DFT results

BEEF-vdW predicts that Hf₃TaP₄ (P3m1, #156) (using the Hf₃ZrP₄ cell parameters) has a calculated bandgap energy of 0.00 eV.

OFR2 gives CaRh₃Ge₂ (P6/mmm, #191) (-3% [0001] uniaxial strain) a longitudinal stress in uniaxial tension (+) or compression (−) of -7.482 GPa.

PET-OMAD-S (machine-learned potential) gives ordered Rb₀.₅K₀.₅C (Pmm2, #25) an energy relative to the ordered Pmmn structure of 29.05 meV atom⁻¹.

r2SCAN gives ordered ZnSe₀.₈Te₀.₂ (I4/mmm, #139) a ρ of 6.451 g/cm³, an average distance from each atom to its closest neighbor of 2.608 Å, an a-axis lattice constant of 3.819 Å, a unit-cell parameter c of 27.19 Å and a Zn-site bond length averaged over the 6 nearest neighbours of 2.707 Å.

r2SCAN+rVV10 gives Sn2GeS6 (R-3) (at 3 GPa) a volume change of -7.304 %.

PBEsol predicts that RuIrCo (P3m1) has a net spin moment of 0.50 μB/atom.

optB88-vdW predicts that MnTiF₆ (Fm3̄m, #225) (biaxially strained by -1.5% in the (111) plane, cell otherwise fixed) has a net spin moment of 0.62 μB/atom.

AM05 gives TiAg (Fd3̄m, #227) (remark: doubtful: it includes the strain energy of another functional's geometry) a heat of formation of 0.26 eV per atom. In experiments on TiAg (P4/nmm), the formation enthalpy is -3.199 kJ/mol, or -0.01658 eV/atom (powder, direct synthesis calorimetry).